DFT results

[HSE06 hybrid DFT] SnCuNaSe₂ [No. 129]: energy of formation = -0.6 eV per atom
[DFT (PBE)] FeCu₄S₅ [No. 3]: largest atomic moment = 2.56 μB, magnetisation = 0.00 T, size of the spin polarisation at Fermi level = 0.0 %, lead of parallel spins over the best other order = -38 meV per magnetic atom
[Slack's formula on r²SCAN's elastic constants] xenotime yttrium(III) phosphate [No. 141]: lattice thermal conductivity at 300 K by Slack's formula = 7.0 W/(m K) [measured: thermal conductivity = 12.02 W/(m K) (polycrystal, 98% dense, 293 K, from thermal diffusivity and specific heat)]
[r²SCAN+rVV10] alpha-caesium lead bromide: density = 4.73 g/cm³, energy above competing phases = 36 meV/atom, cohesive energy = 3.12 eV/atom [measured: CsPbBr3 (orthorhombic, Pnma): density = 4.86 g/cm³]
[r2SCAN meta-GGA] divanadium trioxide [No. 15]: density = 5.03 g/cm³, energy above competing phases = -38 meV/atom, cohesive energy = 6.23 eV/atom, states at Fermi level = 0.45 per eV per atom [measured: cohesive energy = 6.1761 eV per atom (monoclinic, 0 K); V2O3 (R-3c): density = 4.87 g/cm³ (293 K)]
[r2SCAN meta-GGA] AgBaNaC₄ [No. 160]: computed band gap = 3.2 eV
[r2SCAN meta-GGA] Pd₅BaH₆ [No. 156]: shear modulus = 27 GPa, Young's modulus = 75 GPa
[r²SCAN+U+rVV10] CrScF₅ [No. 11]: energy of formation = -3.6 eV per atom
[DFT (PBE)] PbS [P63/mmc]: volume = 33 Å³ per atom [measured: PbS (Fm-3m): volume = 25.91 Å³/atom (150 K, diffraction)]
[r2SCAN meta-GGA] YEuIF₄ [No. 129] (remark: the magnetic order is undecided): net moment = 1.0 μB per atom
[r²SCAN+U+rVV10] MoCs₂ICl₅ [No. 5]: largest atomic moment = 1.43 μB, magnetisation = 0.00 T, lead of parallel spins over the best other order = -1 meV per magnetic atom
[G0W0 with the Bethe-Salpeter equation (from r²SCAN)] MgBaNH [No. 129]: computed optical gap by G0W0 and the Bethe-Salpeter equation = 2.90 eV, energy of the lowest direct exciton by G0W0 and the Bethe-Salpeter equation = 2.94 eV, computed binding energy of the exciton that the optical gap counts = 0.31 eV